Simulation summary

Calculations on tetragonal Rb2BiNbO6 (#99) with r2SCAN yield a magnetic moment of 0.00 Bohr magnetons per atom.
With r2SCAN+rVV10, we obtain for the tetragonal Li4ZnGa2SnO8(100) surface (#96) an ionization potential of 5.70 eV.
Calculations on Ti2ZnN MAX phase with r2SCAN yield a mean atomic volume of 13.0 Å³ per atom.
With HSE06, we obtain for triclinic NaNbO3 (#2) a calculated E_gap of 5.20 eV. Experimentally, NaNbO3 (Pbcm) has an optical gap of 3.5 eV (at an unstated temperature, by electron energy-loss spectroscopy, on a polycrystal).
Calculations on trigonal Li12Zr26N39 (#147) with r2SCAN yield a magnetic moment of 0.00 Bohr magnetons per atom.
Calculations on Ga2Ge2O7 (Fd-3m) with PBEsol yield a heat of formation of -1.62 eV atom⁻¹.
Calculations on monoclinic ScHf7TiN11 (#8) with r2SCAN yield a heat of formation of -1.89 eV atom⁻¹.
With r2SCAN, we obtain for trigonal ZnGaIr4Te4 (#164) a bulk modulus K of 45 GPa.
With r2SCANh, we obtain for monoclinic Sr2BiScO6 (#14) a magnetic moment of 0.00 Bohr magnetons per atom.
With r2SCAN, we obtain for orthorhombic La5RhSn4 (#63) a bulk modulus K of 59 GPa.
Calculations on TiFe40Zn7 (Cm) with r2SCAN (remark: the magnetic order is undecided) yield a maximum local magnetic moment of 2.87 μ_B, a spontaneous magnetization of 2.09 T, an absolute DOS spin polarization at E_F of 53 % and a ferromagnetic stabilization energy relative to the lowest competing magnetic order of 2 meV per magnetic atom.
With r2SCAN, we obtain for the orthorhombic Ti2Fe2Ru2AlSiH(112) surface (#47) a work function Φ of 4.65 eV.